DFT results

[DFT (LDA)] ordered Cs₀.₅K₀.₅MgSb₀.₅As₀.₅ (space group Imm2) (remark: doubtful: it includes the strain energy of another functional's geometry): energy of mixing from CsKMg2Sb2 and CsKMg2As2 in the P4mm structure = 10.53 meV/atom
[SevenNet-0 (machine-learned potential)] K₂LiHgF₆ (potassium lithium mercury fluoride) (space group Fm3̄m): energy of formation = -2.18 eV/atom
[DFT-r2SCAN] Y₂Pt₄NiGa₃ intermetallic (space group C222), Au substitutional on Pt (site 2 of 3), 1/12 substitution: lattice constant a = 5.711 Å, lattice constant b = 5.696 Å, lattice constant c = 10.99 Å, mean distance from the doped site to its 8 nearest neighbours = 2.708 Å, change in volume per atom = 0.519 %
[DFT-PBEsol] Mg4AlNbO8 (space group F-43m), neutral Al vacancy, 56-atom cell: net spin moment of the cell = 3 μB, largest spin moment on one atom = 0.541 μB
[PBEsol+DMFT] RhSb3S8 (space group R-3m): largest lasting moment of a d shell in the paramagnet = 0.054 μB, largest instantaneous moment of a d shell = 1.202 μB, mass enhancement of the quasiparticles = 1.008
[r2SCAN+SOC] ordered Mg₀.₇₅Zn₀.₂₅Au (space group P4/mmm), (110)-oriented surface, d_slab = 11.5 Å (remark: doubtful: it includes the strain energy of another functional's geometry): surface energy = 0.92 J/m2
[DFT-HSE06] normal spinel magnesium aluminate: longitudinal speed of sound in a polycrystal = 9.830 km/s, transverse speed of sound in a polycrystal = 5.467 km/s, elastic Debye temperature = 858.4 K; vs lab value: longitudinal speed of sound 9.93 km/s (spinel, isotropic polycrystalline average), transverse speed of sound 5.494 km/s (spinel, single crystal, 298 K, Hill average from single-crystal elastic constants), Debye temperature 884 K (spinel, from elastic constants)
[DFT-r2SCAN] NiCu₃Ru₅ intermetallic (space group Imm2): density = 11.01 g/cm³, mean distance to the nearest neighbour = 2.571 Å, lattice constant a = 3.658 Å, lattice constant b = 7.973 Å, lattice constant c = 7.807 Å, mean distance from Cu to its 12 nearest neighbours = 2.619 Å
[MS1] YbCr2Si2 (space group I4/mmm) (remark: 4f moments left out): density of states within about 0.4 eV of the Fermi level = 0.482 states/eV per atom, spin polarisation near the Fermi level = 11.99 %, largest spin moment on one atom = 0.143 μB
[PBEsol+DMFT] NbCr₂Se₆ (niobium chromium selenide) (space group C2/m): largest lasting moment of a d shell in the paramagnet = 2.912 μB, largest instantaneous moment of a d shell = 3.209 μB
[DFT-PBEsol] HfNi9Si2 (space group P4/mmm): density of states within about 0.4 eV of the Fermi level = 0.577 states/eV per atom
[DFT-PBEsol] Rb₂MnHgCl₆ (rubidium manganese mercury chloride) (space group Fm3̄m) (remark: not the ground state): net moment = 0.50 μB/atom
[DFT-r2SCAN] CuAl2-type Ta₂Ni: lattice constant a = 6.189 Å, lattice constant c = 4.841 Å; vs lab value: a = 6.197, c = 4.86 Å (diffraction)
[DFT-HSE06] In2Al2As3Sb (space group P3m1), Ge substituting for Sb, 1 in 4: computed widest gap near the Fermi level = 0.696 eV, computed gap between filled and empty levels = 0.000 eV
[DFT-r2SCAN] ScNi8P2 (space group C2/m), (001) surface, 6.7 Å film: surface energy = 2.05 J/m2
[PET-OMAD-S (machine-learned potential)] half-Heusler LiMgBi (space group F4̄3m): bulk modulus = 31 GPa
[DFT-PBEsol] BaPd₂Cu₃ intermetallic (space group P6/mmm), Au substitutional on Pd, 1/12 substitution: density of states within about 0.4 eV of the Fermi level = 0.300 states/eV per atom
[DFT-PBEsol] NiCuAl₄ intermetallic (space group P3̄m1), (101̄0)-oriented surface, d_slab = 9.8 Å: density of states within about 0.2 eV of the Fermi level = 0.418 states/eV per atom
[rVV10] La₂PbI₂ (lanthanum lead iodide) (space group P3̄m1): energy of formation = -1.34 eV/atom
[DFT-r2SCAN] Pb₃Hg₃SeTeS₄ (space group Cm): volume = 29.6 Å³/atom
[OFR2] SrNiSi₃ (strontium nickel silicide) (space group I4mm), Al substitutional on Si (5-fold site), 1/27 substitution (remark: doubtful: it includes the strain energy of another functional's geometry): substitution energy = 0.26 eV
[DFT-PBEsol] ZrNbTi₆Si₈ (zirconium niobium titanium silicide) (space group P2/m), neutral Ti-site vacancy (site 4 of 4), 32-atom supercell: density of states within about 0.4 eV of the Fermi level = 0.616 states/eV per atom
[r2SCAN+rVV10] MgSc2Ni (space group P4/mmm), (110) surface, 6.8 Å film: density of states within about 0.2 eV of the Fermi level = 0.865 states/eV per atom
[DFT-PBEsol] ullmannite nickel antimony sulfide, (001)-oriented surface, d_slab = 11.7 Å: computed band gap = 0.00 eV; vs lab value: bulk NiSbS (P213): band gap 0 eV (metallic, no gap)
[DFT-PBEsol] Ca₆InO₈ (calcium indium oxide) (space group Fm3̄m), neutral In on the Ca site, 30 atoms per supercell, pure elements as reference: defect formation energy = 1.33 eV
[DFT-r2SCAN] NiPS (space group Pca21), (110) surface, 7.7 Å film: density of states within about 0.2 eV of the Fermi level = 0.421 states/eV per atom
[DFT-HSE06] TiNbMnRu (space group P4mm), (110) surface, 10.7 Å film: density of states within about 0.2 eV of the Fermi level = 0.441 states/eV per atom
[DFT-r2SCAN] BaLa3Sr4Zn2 (space group Amm2): density = 4.080 g/cm³, mean distance to the nearest neighbour = 3.510 Å, lattice constant a = 5.624 Å, lattice constant b = 5.623 Å, lattice constant c = 26.65 Å, mean distance from Ba to its 13 nearest neighbours = 3.890 Å
[r2SCAN+SOC] Ta₄V₂C₃ (tantalum vanadium carbide) (space group P3m1), neutral vanadium-site vacancy (site 1 of 2), 36-atom supercell: density of states within about 0.4 eV of the Fermi level = 0.408 states/eV per atom
[DFT-PBEsol] Mg6Ag5Sn (space group C2/m), neutral Ag vacancy (site 3 of 3), 24-atom cell: density of states within about 0.4 eV of the Fermi level = 0.300 states/eV per atom
[r2SCAN+D3(BJ)] MgZnScAs2 (space group P3m1): density of states within about 0.4 eV of the Fermi level = 0.439 states/eV per atom
[HISS] Sc₆SbAs₃S₂ (space group P1̄): density of states within about 0.4 eV of the Fermi level = 0.252 states/eV per atom